DFT results

- ordered Cd0.5Hg0.5Te (No. 156): r²SCAN lattice parameter along the a axis 4.640 Å, c lattice constant 7.606 Å, ρ_calc 6.653 g/cm3, average nearest-neighbor distance ⟨d_NN⟩ 2.843 Å, minimum first-shell coordination distance d_min of Hg 2.847 Å, maximum distance from Hg to its first-shell neighbors 2.853 Å
- GdNi5 (No. 191), +1.5% [11-20] uniaxial strain: GGA-PBEsol lattice parameter along the a axis 4.823 Å, c lattice constant 3.888 Å, ρ_calc 9.459 g/cm3, average nearest-neighbor distance ⟨d_NN⟩ 2.455 Å, minimum first-shell coordination distance d_min of Ni 2.384 Å, maximum distance from Ni to its first-shell neighbors 2.449 Å [experiment: unstrained GdNi5 (CaCu5 type, P6/mmm): density = 9.07 g/cm³ (X-ray density from lattice constants); unstrained GdNi5 (D2d, P6/mmm): a = 4.909, c = 3.965 Å]
- VO2(R), under 6 GPa: GGA-PBEsol lattice parameter along the a axis 4.509 Å, c lattice constant 2.792 Å, ρ_calc 4.851 g/cm3, average nearest-neighbor distance ⟨d_NN⟩ 1.899 Å, mean distance between the vanadium site and the 6 closest atoms 1.900 Å [experiment: VO2 (C4 (rutile type), P42/mnm) at ambient pressure: density = 4.65 g/cm³; VO2 (VO2 (R), rutile, P42/mnm) at ambient pressure: a = 4.53, c = 2.869 Å (polycrystal)]
- CrW3C2N2 (Fmm2): GGA-PBEsol lattice parameter along the a axis 5.542 Å, length of lattice vector b 5.666 Å, c lattice constant 9.851 Å, ρ_calc 14.07 g/cm3, average nearest-neighbor distance ⟨d_NN⟩ 2.133 Å, minimum first-shell coordination distance d_min of N 2.142 Å
- SiO2 (C2/c): GGA-PBEsol lattice parameter along the a axis 8.894 Å, length of lattice vector b 4.946 Å, c lattice constant 8.869 Å, ρ_calc 2.209 g/cm3, average nearest-neighbor distance ⟨d_NN⟩ 1.615 Å, conventional unit-cell parameter β 112.2 ° [experiment: SiO2 (amorphous, fused quartz glass): density = 2.2 g/cm³ (293 K)]
- TaMoS2Te2 (No. 187), +1.6% [0001] uniaxial strain: rev-vdW-DF2 lattice parameter along the a axis 3.314 Å, c lattice constant 13.77 Å, ρ_calc 7.557 g/cm3, average nearest-neighbor distance ⟨d_NN⟩ 2.630 Å, minimum first-shell coordination distance d_min of Te 2.813 Å, maximum distance from Te to its first-shell neighbors 2.813 Å
- GeSi11 (Cm), -1.6% biaxial strain in the (001) plane: r²SCAN lattice parameter along the a axis 14.11 Å, length of lattice vector b 3.783 Å, c lattice constant 9.281 Å, ρ_calc 2.659 g/cm3, average nearest-neighbor distance ⟨d_NN⟩ 2.334 Å, minimum first-shell coordination distance d_min of Si 2.327 Å
- Ba4Co2Sb2O9 (Fmmm): PBE+U lattice parameter along the a axis 8.531 Å, length of lattice vector b 8.736 Å, c lattice constant 16.00 Å
- InGa2B2P5 (No. 119): GGA-PBEsol lattice parameter along the a axis 3.579 Å, c lattice constant 26.85 Å, ρ_calc 4.159 g/cm3, average nearest-neighbor distance ⟨d_NN⟩ 2.180 Å
- TiMoCN (No. 160): r²SCAN lattice parameter along the a axis 3.035 Å, c lattice constant 15.09 Å, ρ_calc 7.025 g/cm3, average nearest-neighbor distance ⟨d_NN⟩ 2.124 Å
- Ge2Ga2Te5 (P-3m1): rev-vdW-DF2 lattice parameter along the a axis 4.122 Å, c lattice constant 16.62 Å, ρ_calc 6.267 g/cm3, average nearest-neighbor distance ⟨d_NN⟩ 2.841 Å
- CaCdZnS3 (P3m1), +2% biaxial strain in the (0001) plane: GGA-PBE lattice parameter along the a axis 4.227 Å, c lattice constant 10.19 Å, ρ_calc 3.306 g/cm3, average nearest-neighbor distance ⟨d_NN⟩ 2.498 Å, minimum first-shell coordination distance d_min of Cd 2.559 Å, maximum distance from Cd to its first-shell neighbors 2.577 Å
- Ru6Ge2Si (No. 174), (0001) in-plane biaxial strain of +1%: GGA-PBEsol lattice parameter along the a axis 6.198 Å, c lattice constant 3.783 Å, ρ_calc 10.29 g/cm3, average nearest-neighbor distance ⟨d_NN⟩ 2.422 Å, minimum first-shell coordination distance d_min of Ru 2.337 Å, ε_zz (z normal to the (0001) plane) -0.909 %
- Cu2AuIn2 (No. 156): GGA-PBEsol lattice parameter along the a axis 4.374 Å, c lattice constant 5.281 Å, ρ_calc 10.51 g/cm3, average nearest-neighbor distance ⟨d_NN⟩ 2.588 Å, minimum first-shell coordination distance d_min of In 2.534 Å, maximum distance from In to its first-shell neighbors 2.965 Å
- GaAlP2 (Pmn21): GGA-PBE lattice parameter along the a axis 3.896 Å, length of lattice vector b 7.789 Å, c lattice constant 5.506 Å, ρ_calc 3.154 g/cm3, average nearest-neighbor distance ⟨d_NN⟩ 2.383 Å
- VGe2As, 2D sheet: GGA-PBE lattice parameter along the a axis 3.720 Å, average nearest-neighbor distance ⟨d_NN⟩ 2.507 Å, vertical distance between the top and bottom atoms 4.096 Å, minimum first-shell coordination distance d_min of As 2.451 Å, maximum distance from As to its first-shell neighbors 2.698 Å
- In3GaSe2S2 (P3m1), -3% biaxial strain in the (0001) plane: PBE+D3(BJ) lattice parameter along the a axis 3.768 Å, c lattice constant 16.59 Å, ρ_calc 5.178 g/cm3, average nearest-neighbor distance ⟨d_NN⟩ 2.526 Å, minimum first-shell coordination distance d_min of S 2.508 Å, maximum distance from S to its first-shell neighbors 2.511 Å
- Gd3Pt3Ga8 (Immm): PBE+U lattice parameter along the a axis 4.262 Å, length of lattice vector b 9.998 Å, c lattice constant 12.37 Å
- K6CoGe2O8 (No. 2): PBE+U lattice parameter along the a axis 6.437 Å, length of lattice vector b 6.891 Å, c lattice constant 7.830 Å
- InFeO3 (P63/mmc), -2% biaxial strain in the (0001) plane: GGA-PBEsol lattice parameter along the a axis 3.240 Å, c lattice constant 12.02 Å, ρ_calc 6.643 g/cm3, average nearest-neighbor distance ⟨d_NN⟩ 1.949 Å, minimum first-shell coordination distance d_min of O 1.871 Å, maximum distance from O to its first-shell neighbors 1.919 Å [experiment: unstrained InFeO3 (P63/mmc): a = 3.327, c = 12.175 Å (296 K, diffraction)]
- GaGeSiO6 (No. 3), (010) in-plane biaxial strain of -1.5%: LDA lattice parameter along the a axis 5.161 Å, length of lattice vector b 6.052 Å, c lattice constant 5.207 Å, ρ_calc 3.090 g/cm3, average nearest-neighbor distance ⟨d_NN⟩ 1.663 Å, minimum first-shell coordination distance d_min of Si 1.602 Å
- Sr2ZrSnO6 (No. 87): GGA-PBE lattice parameter along the a axis 5.790 Å, c lattice constant 8.339 Å, ρ_calc 5.715 g/cm3, average nearest-neighbor distance ⟨d_NN⟩ 2.195 Å
- Ga3Al4PAs6 (No. 8), (100) in-plane biaxial strain of -1%: GGA-PBE lattice parameter along the a axis 13.44 Å, length of lattice vector b 3.995 Å, c lattice constant 11.98 Å, ρ_calc 4.138 g/cm3, average nearest-neighbor distance ⟨d_NN⟩ 2.442 Å, minimum first-shell coordination distance d_min of As 2.457 Å
- In2PI (No. 187): rev-vdW-DF2 lattice parameter along the a axis 4.211 Å, c lattice constant 19.69 Å, ρ_calc 4.256 g/cm3, average nearest-neighbor distance ⟨d_NN⟩ 2.820 Å, minimum first-shell coordination distance d_min of I 3.139 Å, maximum distance from I to its first-shell neighbors 3.139 Å
- ScBi2GaO6 (No. 146), -1.5% [0001] uniaxial strain: GGA-PBEsol lattice parameter along the a axis 5.630 Å, c lattice constant 13.81 Å, ρ_calc 8.262 g/cm3, average nearest-neighbor distance ⟨d_NN⟩ 2.062 Å, minimum first-shell coordination distance d_min of Bi 2.316 Å, maximum distance from Bi to its first-shell neighbors 2.475 Å
- HfTaTi2Si4 (No. 25): GGA-PBE lattice parameter along the a axis 3.670 Å, length of lattice vector b 7.512 Å, c lattice constant 4.596 Å, ρ_calc 7.438 g/cm3, average nearest-neighbor distance ⟨d_NN⟩ 2.604 Å, minimum first-shell coordination distance d_min of Ti 2.563 Å
- HfSnS2Se2 (No. 156), (0001) in-plane biaxial strain of -3%: PBE+D3(BJ) lattice parameter along the a axis 3.591 Å, c lattice constant 12.18 Å, ρ_calc 6.339 g/cm3, average nearest-neighbor distance ⟨d_NN⟩ 2.581 Å, minimum first-shell coordination distance d_min of Se 2.659 Å, maximum distance from Se to its first-shell neighbors 2.661 Å
- Nd6RuFe6In16 (No. 139): GGA-PBE lattice parameter along the a axis 9.715 Å, c lattice constant 13.78 Å
- Ge2Si3C3Sn2 (No. 156): rev-vdW-DF2 lattice parameter along the a axis 3.286 Å, c lattice constant 17.83 Å, ρ_calc 5.011 g/cm3, average nearest-neighbor distance ⟨d_NN⟩ 2.085 Å, minimum first-shell coordination distance d_min of Ge 2.323 Å, maximum distance from Ge to its first-shell neighbors 2.727 Å
- Cu4InBi (P-6m2), at 8 GPa: r²SCAN lattice parameter along the a axis 4.433 Å, c lattice constant 5.431 Å, ρ_calc 10.38 g/cm3, average nearest-neighbor distance ⟨d_NN⟩ 2.528 Å, minimum first-shell coordination distance d_min of In 2.559 Å, maximum distance from In to its first-shell neighbors 2.841 Å
- MgZnSc4Se8 (F-43m): GGA-PBEsol lattice parameter along the a axis 10.99 Å, ρ_calc 4.505 g/cm3, average nearest-neighbor distance ⟨d_NN⟩ 2.546 Å
- Ru2Rh (No. 15): GGA-PBE lattice parameter along the a axis 8.167 Å, length of lattice vector b 4.718 Å, c lattice constant 5.102 Å, ρ_calc 12.21 g/cm3, average nearest-neighbor distance ⟨d_NN⟩ 2.662 Å, conventional unit-cell parameter β 122.4 °